DFT results

Sr₃Hf₂ZrO₉ (P4/mmm), (001)-plane biaxial strain: +3%, cell clamped out of plane
functional: r2SCAN
electron effective mass m*: 0.57 m_e

HfNbC₂ (P4/mmm)
functional: RPBE
lowest optical phonon frequency at Γ (imaginary shown as negative): 180.1 1/cm

IrSi (P213)
functional: LDA
calculated band gap: 0.00 eV

ordered Ge₀.₅Si₀.₅O₂ (Pmn2₁), +4.5% shear deformation between [001] and [100]
functional: HSE06@PBE
calculated smallest direct gap: 4.851 eV

SnHfGe₂ (R3m)
functional: MACE-MPA-0 (machine-learned potential)
stiffness matrix element C11: 61.83 GPa
stiffness matrix element C12: 43.32 GPa
stiffness matrix element C13: 50.45 GPa
stiffness matrix element C33: 67.03 GPa
stiffness matrix element C44: -2.64 GPa

BaSrF4 (P4/mmm), +2% biaxial strain in the (100) plane
functional: PBE+D3(BJ)
average volume per atom: 19.1 Å³ per atom

α-SnO (P4/nmm)
functional: PBE+rVV10L
lowest optical phonon frequency at Γ (imaginary shown as negative): 109.8 1/cm

InAlPSb (R3m), -2% biaxial strain in the (0001) plane
functional: LDA
N(E) within ~0.2 eV of E_F: 0.130 states/eV per atom
strain energy: 7.511 meV atom⁻¹
avg. in-plane stress (+ = tension): -2.204 GPa

ScPb₂NbO₆ (Amm2), (100)-plane biaxial strain: -2%
functional: HSEsol
calculated band gap: 3.80 eV
lab value: unstrained ScPb2NbO6 (alloy, Pm-3m): band gap 3.2 eV (optical absorption edge)

In₅Ga₃Se₅S₃ (Pm), (001)-plane biaxial strain: +1%
functional: r2SCAN+D3(BJ)
average volume per atom: 26.8 Å³ per atom

Ga₃AlN₂As₂ (P3m1), constrained to the Ga₃AlN₂P₂ lattice
functional: PBEsol
average nearest-neighbor distance: 2.049 angstrom
average distance from the As site to its 4 nearest neighbors: 2.318 angstrom

InGa₃Te₂Se₂ (P3m1)
functional: PBE+D4
electron effective mass m*: 0.08 m_e

Fe₅Co₆Pt₂Ni (P4mm)
functional: r2SCAN
remark: doubtful: it includes the strain energy of another functional's geometry
formation energy from the elements: -0.17 eV/atom

Cd₂HgF₆ (Immm), (100)-plane biaxial strain: +1%
functional: LDA
strain energy: 0.982 meV atom⁻¹
avg. in-plane stress (+ = tension): 1.276 GPa

In₂Al₃P₂As₃ (R3m)
functional: MACE-MPA-0 (machine-learned potential)
average volume per atom: 24.5 Å³ per atom

wurtzite gallium monophosphide (P6₃mc), +1.8% shear deformation between [0001] and [112̄0]
functional: PBEsol
average nearest-neighbor distance: 2.348 angstrom
shortest P–X distance (X in the first shell): 2.348 angstrom
longest P bond length in the first coordination shell: 2.363 angstrom